formula	symmetry	system	theory	volume [Å³ per atom]	measured
SrW₅Ge₃	Pmm2	-	r2SCAN meta-GGA	18.8	-
CaRuSb2Te6	Pmc21	-	r2SCAN meta-GGA	30.7	-
orthorhombic Ca₂Si	Pnma	-	r²SCAN+rVV10	27.2	-
NaSr₅Ni₅O₁₅	P1	-	r²SCAN+U	12.2	-
Ba₂Al₂Te₅	P1	-	r2SCAN meta-GGA	39.7	-
Sn₉S₁₉	R3m	spin polarisation off	r²SCAN+rVV10	26.1	-
La₈Fe₄Ti₄P₃N₁₂S	P4mm	-	r2SCAN meta-GGA	15.5	-
Bi₂FeO₅	Pmc2₁	-	r²SCAN+U	14.5	-
Pb₂S	P-3	-	r²SCAN+rVV10	28.2	-
ZrVZn	P4mm	-	r2SCAN meta-GGA	16.8	-
Co₂Ni	Cmcm	-	r2SCAN meta-GGA	10.6	-
Li₃WO₅H	P-1	-	r2SCAN meta-GGA	8.6	-
BiPd₂ZrS₆	P-3m1	-	r²SCAN+rVV10	21.5	-
Lu₂Zn₂O₅	I-42d	-	r2SCAN meta-GGA	13.1	-
HfTiMnNiSi₂	P2₁/m	-	r²SCAN+rVV10	14.2	-
MgGa₂SiAs₄	I-4	-	r²SCAN+rVV10	22.9	-
C3Sb5As	R-3m	-	r²SCAN+rVV10	24.4	-
SrCrSnAs₂	Pbcm	-	r2SCAN meta-GGA	23.8	-
Ag₂PtMoTe₆	P3	-	r²SCAN+rVV10	25.8	-
ScSi	Immm	-	r2SCAN meta-GGA	18.8	-
AgInSe₂	R-3m	-	r2SCAN meta-GGA	22.6	AgInSe2 (I-42d): volume 27.27 Å³/atom (diffraction)
Bi	Cmce	-	r²SCAN+rVV10	35.4	Bi (R-3m): volume 35.38 Å³/atom (diffraction)
W3Se6S4	C2	-	r²SCAN+rVV10	23.2	-
Co2BPSe6	P-31m	-	r²SCAN+rVV10	17.7	-
Ti₁₅CrC₁₃	R3m	-	DFT (PBEsol)	10.8	-
VCr₂B₄	Immm	-	r2SCAN meta-GGA	8.2	-
Mn₂Rh₂S₅	P6₃/mmc	-	r²SCAN+rVV10	16.7	-
Cu3AsTe4	Cm	-	r²SCAN+rVV10	24.6	-
CuZn₂(PO₄)₂	I4cm	-	r2SCAN meta-GGA	13.8	-
MnGeBO5	Pnnm	-	r²SCAN+U	10.4	-
Li7CdMn6Se7Br7	P3	-	r²SCAN+U+rVV10	25.6	-
Bi₂SnTe₅	P-3m1	-	r²SCAN+rVV10	34.0	-